Computed values

DFT-r2SCAN gives KBa₇V₄O₁₆TeI (Cm, #8) a calculated band gap of 2.12 eV.
DFT-r2SCAN gives MoPt2-type VPt₂ a calculated band gap of 0.00 eV.
DFT-HSE06 gives CsNdSe₂ (R3̄m, #166) (remark: 4f levels left out) a calculated band gap of 2.57 eV.
DFT-HSE06 gives Ba₆CdNi₂W₃O₁₈ (P3̄m1, #164) a calculated band gap of 4.46 eV.
r2SCAN+rVV10 predicts that CsGa3Zr3Te3 (Immm) has a calculated band gap of 0.00 eV.
DFT-HSE06 predicts that CsRbPdTeO₅ (Pmmn, #59) has a calculated band gap of 3.28 eV.
DFT-HSE06 predicts that La₃BiO₃ (P4₂/mnm, #136) has a calculated band gap of 0.80 eV.
DFT-PBEsol predicts that Hf₄TlC₃Bi (P2₁/m, #11) has a calculated band gap of 0.00 eV.
DFT-HSE06 gives In16Sn16O55Se (P-43m) a calculated band gap of 2.04 eV.
DFT-HSE06 gives LaLuO3 (Pnma) a calculated band gap of 6.34 eV. In the lab, it shows an optical gap of 5.6 eV (at an unstated temperature, on a single crystal).
evGW0 predicts that CaCdGe₂N₄ (I4̄, #82) has a calculated band gap of 2.95 eV.
DFT-HSE06 gives CdIn₂GeN₄ (P4̄2m, #111) a calculated band gap of 0.84 eV.
HSE06+D3 predicts that ThS₂ (P6₃/mmc, #194) has a calculated band gap of 1.25 eV.
DFT-r2SCAN predicts that GaI₃ (Cmc2₁, #36) has a calculated band gap of 2.61 eV.
r2SCAN+U predicts that ScMoO₂ (C2/c, #15) has a calculated band gap of 0.40 eV.
DFT-HSE06 predicts that Cs₂MgI₄ (I4/mmm, #139) has a calculated band gap of 3.56 eV.
DFT-HSE06 gives Ag₂HgGeTe₂S₂ (C2, #5) a calculated band gap of 0.86 eV.
r2SCAN+rVV10 predicts that CoAlO2(OH)2 (Pm) has a calculated band gap of 2.14 eV.
DFT-HSE06 gives Cd₅SeS₄ (R3m, #160) a calculated band gap of 1.71 eV.
DFT-r2SCAN predicts that Li₂SrSiO₄ (I4̄2m, #121) has a calculated band gap of 5.92 eV.
r2SCAN+rVV10 gives BaLa₅Ni₄B₄ON₅ (P4/mmm, #123) a calculated band gap of 0.00 eV.
r2SCAN+rVV10 gives BaWS4 (I41/a) a calculated band gap of 1.73 eV.
r2SCAN+rVV10 predicts that LiPaO₃ (C222₁, #20) has a calculated band gap of 2.41 eV.
DFT-HSE06 gives monoclinic PrNbO₄ (remark: 4f levels left out) a calculated band gap of 5.35 eV.
DFT-HSE06 predicts that CaSb₃S₃Br₅ (Pm, #6) has a calculated band gap of 2.56 eV.
r2SCAN+rVV10 gives KSr₂Nb₃Ru₈Sn₅ (P4/mmm, #123) a calculated band gap of 0.00 eV.
DFT-HSE06 gives TcSi₁₅N₃₂ (R3̄, #148) a calculated band gap of 2.77 eV.
DFT-r2SCAN gives Ti2OsIr2Ge2 (F-43m) a calculated band gap of 0.67 eV.
DFT-r2SCAN predicts that K₂HfO₃ (Cmcm, #63) has a calculated band gap of 4.18 eV.
DFT-HSE06 gives Ag₂Te (I4₁32, #214) a calculated band gap of 0.65 eV. As measured, Ag2Te (P21/c) has a band gap of 0.01 eV (absorption derived from THz-to-UV reflectivity).
DFT-HSE06 predicts that ScSbO₄ (I4₁/a, #88) has a calculated band gap of 4.15 eV.
HSE06+D3 gives CdAl₂Se₂S₂ (R3̄m, #166) a calculated band gap of 2.71 eV.